First-principles data

According to PBEsol, orthorhombic In5PAs3Sb (Imm2, No. 44) has a G_VRH of 25.44 GPa, a Young's modulus (Voigt–Reuss–Hill average) of 66.02 GPa, a Poisson's ratio (Hill) of 0.297, an empirical Vickers hardness estimate of 3.842 GPa, a polycrystalline longitudinal sound velocity of 4.012 km s⁻¹ and a vt (polycrystal) of 2.154 km s⁻¹.
According to MACE-MPA-0 (machine-learned potential), rhombohedral Nb2Mo3 (R-3m, No. 166) has a volume per atom of 17 Å3/atom.
At the PBEsol level, orthorhombic Zr2TiNi4Si4 (Imm2, No. 44) shows a calculated band-gap energy of 0.0 eV.
According to PBEsol, hexagonal NaTaO2 (P6_3/mmc, No. 194) has an electron effective mass of 2.86 mₑ.
At the LDA level, triclinic C8H8N18O8 (P-1, No. 2) shows a calculated band-gap energy of 1.6 eV.
At the r2SCAN level, Nb3WMo3 (Fmm2) (-0.75% uniaxial strain along [010]) shows a maximum first-shell bond length around niobium of 3.326 angstrom and a ⟨ε⊥⟩ of 0.271 %.
According to PBEsol, Sr2Co2O5 (P4/mmm) (remark: doubtful) has a volume per atom of 12 Å3/atom. As measured, Sr2Co2O5 (Ima2) has a volume of 13.36 Å³/atom (diffraction).
At the SevenNet-0 (machine-learned potential) level, rhombohedral RbErS2 (R-3m, No. 166) (uniaxial strain ε = -1% along [1-100]) shows a volume per atom of 27 Å3/atom. In the lab, unstrained RbErS2 (R-3m) shows a volume of 26.67 Å³/atom (293 K, diffraction).
At the SG4 level, orthorhombic CaCu2O3 (Pmmn, No. 59) (uniaxial strain ε = +1.5% along [100]) shows a volume per atom of 12 Å3/atom.
According to PBEsol, monoclinic CrV3P4 (Pm, No. 6) has a volume per atom of 13 Å3/atom.
According to LDA, rhombohedral ZnSe (R3m, No. 160) has a calculated band-gap energy of 1.3 eV. Experiment gives ZnSe (F-43m) a band gap of 2.58 eV (298 K).
At the PET-MAD-S 1.6 (machine-learned potential) level, hexagonal Zr6GeSb2 (P-62m, No. 189) (42% unlike-species pairs, P-62m ordering) shows a C44 of 57.29 GPa, a highest zone-center phonon frequency of the computed cell of 272.0 cm-1, a Poisson's ratio (Hill) of 0.323, a polycrystalline longitudinal sound velocity of 4.950 km s⁻¹, a vt (polycrystal) of 2.533 km s⁻¹ and a Debye temperature derived from elastic moduli of 301.1 K.
At the LDA level, MgHg4S3Se2 (R3m) (remark: doubtful: it includes the strain energy of another functional's geometry) shows a ΔEf of -0.5 eV/atom.
At the r²SCAN+SOC level, monoclinic Ag2B2S2TeSe (C2, No. 5) shows a ΔEf of -0.2 eV/atom.
According to PBEsol, monoclinic Co3PdNi2 (P2/m, No. 10) has a lowest optical phonon frequency at Γ (imaginary shown as negative) of 109.3 cm-1.
According to LDA, NiWAs2 (P63/mmc) has a DOS near EF (about ±0.2 eV) of 0.312 states/eV per atom.